Calculated properties

formula & space group & functional & remark & result & expt. \\
\hline
(22-1) monoclinic LaBiO4 surface & C2/c, no. 15 & r2SCAN meta-GGA & - & surface energy 0.8 J/m2 & - \\
NdHf2N3 & P-3m1 & r2SCAN meta-GGA & - & density 11.47 g/cm³; energy above competing phases -6 meV/atom; states at Fermi level 0.20 per eV per atom & - \\
orthorhombic sodium lutetium germanate & Pnma, no. 62 & r2SCAN0 & - & calculated least direct gap 6.74 eV; density 6.03 g/cm³; energy above competing phases -39 meV/atom & - \\
tetragonal CaNiBN & P4/nmm, no. 129 & phonons alone in r2SCAN, at 300 K & - & mean free path of electrons at 300 K in r2SCAN, with any correction for spin-orbit coupling 10.6 nm; phonon-limited resistivity at 300 K 47.44 μΩ cm & - \\
(121) tetragonal Ag2BeSiS4 surface & I-4, no. 82 & r2SCAN meta-GGA & - & surface energy 0.5 J/m2 & - \\
orthorhombic TiMoN2 & Pmmn, no. 59 & r2SCAN meta-GGA & - & formation energy -1.2 eV/atom & - \\
RbV3O8 & P21/m & r2SCAN meta-GGA & - & formation energy -2.5 eV/atom & - \\
monoclinic Ba2CrO4 & P2_1/c, no. 14 & r2SCAN+U & - & volume 17 Å³/atom & Ba2CrO4 (Pna21): volume = 16.76 Å³/atom (diffraction) \\
hexagonal La2O2S & P-3m1 & HSE06 hybrid DFT & - & calculated band gap 4.1 eV & - \\
cubic Li2CuSb & F-43m, no. 216 & r2SCAN meta-GGA & - & formation energy -0.5 eV/atom & - \\
orthorhombic Cu2GeSeS2 & Imm2, no. 44 & r2SCAN meta-GGA & - & shear modulus 34 GPa; Young's modulus 89 GPa & - \\
monoclinic indium niobate & - & r2SCANh & without LO-TO splitting & highest zone-center phonon 824 cm-1 & highest zone-centre phonon = 817 cm⁻¹ (powder, Raman spectroscopy) \\
PdIn4 & P4/nbm & optB86b-vdW & - & density 7.93 g/cm³; energy above competing phases 53 meV/atom; states at Fermi level 0.45 per eV per atom & - \\
orthorhombic CsNdZnTe3 & Cmcm, no. 63 & r2SCAN+rVV10 & - & density 5.41 g/cm³ & density = 5.45 g/cm³ (orthorhombic, 153 K, calculated from X-ray cell) \\
triclinic AlW3O8 & P-1, no. 2 & r2SCAN+U & - & density 9.15 g/cm³; energy above competing phases 55 meV/atom & - \\
orthorhombic strontium zinc oxide & Pnma, no. 62 & r2SCAN meta-GGA & - & formation energy -2.3 eV/atom & - \\